DFT results

rutile-type silicon dioxide by r²SCAN → mean atomic volume 8 Å³ per atom [observed: volume 7.77 Å³/atom (300 K, diffraction)]
orthorhombic lithium iron orthosilicate (Li₂FeSiO₄) (Pmn2₁, no. 31) by r2SCAN, with HSE06's ε∞ → piezoelectric voltage coefficient g33 along the direction of its maximum 138.5 mV m/N, max. k_t² 12.1 %, maximum thickness-shear electromechanical coupling coefficient k² 13.4 %, highest thin-film figure of merit for energy harvesting (e31,f²/ε) 14.4 GPa
monoclinic Sc₃LaTe₆ (P2₁/m, no. 11) by HSE06 → calculated direct band gap 0.49 eV
orthorhombic AlSiP₃ (Pnma, no. 62) by r²SCAN → E_f -0.4 eV per atom
monoclinic silver metatitanate (Ag₂TiO₃) (C2/c, no. 15) by HSE06 → Nv*K* for holes (HSE06) 1.7, smallest principal hole effective mass (HSE06) 1.58 mₑ, mh* in the heaviest direction (HSE06) 9.49 mₑ, smallest HSE06-calculated vertical energy distance from the hole band to the next band near the VB edge 0.03 eV, assured p-type complexity factor at the HSE06 level 1.7, assured m*_DOS,h (HSE06) 4.75 mₑ
hexagonal InAuS₂ (P6₃/mmc, no. 194) by r²SCAN → net magnetic moment μ 0.0 μB per atom
monoclinic PaFe₃O₈ (Cm, no. 8) by r2SCAN+U (remark: the magnetic order is undecided) → maximum local magnetic moment 3.89 μ_B, saturation magnetization 0.25 T, magnitude of the spin polarization at the Fermi level 100 %, energy gain of the FM state over the most stable alternative spin configuration -31 meV per magnetic atom
tetragonal HgSrCl₄ (I4₁/a, no. 88), (110) slab by r²SCAN → surface energy 0.2 J m⁻²
trigonal InSiTe₃ (P3̄1m, no. 162) by r2SCAN+rVV10 → density 5.58 g/cm^3, decomposition energy ΔEd (compound minus competing phases) -40 meV per atom, cohesive energy Ec 3.29 eV per atom
orthorhombic AgCaAs₂ (Pnma, no. 62) by anisotropic Eliashberg theory in r2SCAN → r2SCAN superconducting critical temperature from the anisotropic Eliashberg equations 2.0 K
CuInSiS4 (I-4) by HSE06 → calculated direct band gap 2.84 eV
orthorhombic CoFe₁₄Si (Cmmm, no. 65), (111) slab by r²SCAN → surface energy 2.5 J m⁻²
Lu3Ru2Ge3 (Cmcm) by r²SCAN → shear elastic modulus 67 GPa, Young's modulus (Y) 169 GPa
Ag3Se4Cl (C2), (100) surface by r²SCAN → surface energy 0.1 J m⁻²
hexagonal Hf₃SrN₄ (P6₃/mmc, no. 194) by PBEsol → bulk modulus B 214 GPa
Ag2GeS3 (Cmc21) by full matrix elements in PBEsol, on HSE06's bands → electron mobility μe (full matrix elements) 410 cm²/Vs, μp (full-matrix-element calculation) 24 cm²/Vs
chalcopyrite SnBeP₂ by derived from AMSET without the carriers' screening of phonons (r2SCAN's bands fitted to HSE06's, with spin-orbit coupling), and from the phonons' Boltzmann equation (r2SCAN+rVV10) → maximum n-type thermoelectric figure of merit at 600 K (κL scaled from 300 K) 0.089
monoclinic Tb₄C₂N (C2/m, no. 12) by r²SCAN → density 8.49 g/cm^3, decomposition energy ΔEd (compound minus competing phases) 44 meV per atom, density of states at the Fermi energy 0.09 per eV per atom
orthorhombic Bi₂Y₃Te (Immm, no. 71) by r2SCAN+rVV10 → bulk modulus B 63 GPa
LiNbB4 (P6/mmm) by r²SCAN → bulk modulus B 152 GPa
orthorhombic Y₃As₂Se (Immm, no. 71) by PBEsol → line resistivity at 8 nm linewidth and 300 K (square cross-section) 30.5 μΩ·cm
orthorhombic Zn₂Ag₄Zr₃ (Cccm, no. 66), (001) slab by r2SCAN+rVV10 → surface energy 1.8 J m⁻²
orthorhombic SnIn₃I₅ (P2₁2₁2₁, no. 19) by HSE06 with spin-orbit coupling where it matters, over all directions → CBM effective mass 0.97 mₑ
monoclinic strontium tellurite (SrTeO₃) (P2₁/c, no. 14) by HSE06 → calculated electronic band gap 5.1 eV
monoclinic Nb₂ZrZnO₈ (P2, no. 3) by HSE06 (remark: without LO-TO splitting) → maximum zone-center phonon frequency (no LO-TO splitting) 851 cm^-1
orthorhombic SnCaSr (Pnma, no. 62) by HSE06 → mean atomic volume 35 Å³ per atom [observed: volume 35.12 Å³/atom (diffraction)]
triclinic CdAg₂SiTe₃S (P1, no. 1) by HSE06+D3 → calculated electronic band gap 1.8 eV
Pd6Ag3Ge (P21/m) by Meep, on r2SCAN → WGP extinction ratio at 248 nm 18.9 dB, WGP transmission T (λ = 248 nm) 42 %
osarsite (OsAsS) by a model fitted to full electron-phonon transport (PBEsol, on bands fitted to HSE06's, with spin-orbit coupling) → optimised power factor S²σ for hole doping (directional mean, model calibrated on full matrix elements) 9.2 μW/(cm K²)
cubic InIrLi₂ (F4̄3m, no. 216) by r²SCAN → width of the photon-energy interval showing hyperbolic behaviour 0.00 eV, chroma C* 6, L* 84, CIE a* 1, colour coordinate b* 6, smallest principal value of ħω_p 6.14 eV
rhombohedral Bi₂CaTe₄ (R3̄m, no. 166) by AMSET without the carriers' screening of phonons (r2SCAN's bands fitted to HSE06's, with spin-orbit coupling) → relative contribution of polar optical phonons to hole scattering in the pure crystal at 600 K 93 %, thermoelectric power factor (PF) anisotropy ratio, best/worst axis, with hole doping optimized for the best axis (AMSET, T = 600 K) 7.8, AMSET best-axis power factor S²σ at optimal hole doping at 600 K 4.3 μW/(cm K²), AMSET electrical conductivity at 600 K for a hole concentration of 10¹⁹ cm⁻³ 76 S/cm, μh (p = 10¹⁹ cm⁻³, 600 K, AMSET) 35 cm²/Vs
α-tin(II) selenide by HSE06 with spin-orbit coupling → calculated electronic band gap 1.0 eV [observed: band gap 0.9 eV (approximate)]